Ga₂SbSe in No. 166 by DFT-r2SCAN → cell volume per atom 22.1 A^3/atom
CaScPt₂Zn in No. 119 by DFT-HSE06 → frequency of the lowest Γ-point optical mode (negative values denote imaginary frequencies) 86.03 cm-1
Sc₄PAsBiSb in No. 10 by r2SCAN+SOC → DOS within ~0.4 eV of E_F 0.241 states/eV per atom, enthalpy of mixing ΔH_mix from the P2/m end members Sc₄PAsSb₂ and Sc₄PAsBi₂ -2.329 meV per atom
BaZrN₂ in No. 129 by DFT-r2SCAN → static k value 30.1
KGaO₂ in No. 194 by MACE-MPA-0 (machine-learned potential) → frequency of the lowest Γ-point optical mode (negative values denote imaginary frequencies) 63.03 cm-1
Li₂Tl₂STe₂Se in No. 5 by DFT (LDA) (remark: doubtful: it includes the strain energy of another functional's geometry) → enthalpy of mixing ΔH_mix from the C2 end members Li₂Tl₂STe₃ and Li₂Tl₂SSe₃ 3.427 meV per atom
moganite (SiO2) in C2/c, +1.5% biaxial strain in the (100) plane by DFT-PBEsol (remark: without LO-TO splitting) → highest Γ-point phonon frequency 1174 cm-1 [measured: unstrained SiO2 (P42/mnm): highest zone-centre phonon 966.2 cm⁻¹ (Raman)]
chalcopyrite ZnSiP₂ in No. 122, biaxially strained by +1.5% in the (001) plane by DFT-PBEsol → theoretical direct band gap 0.995 eV [measured: unstrained ZnSiP2 (I-42d): smallest direct gap 2.96 eV (300 K, electroreflectance)]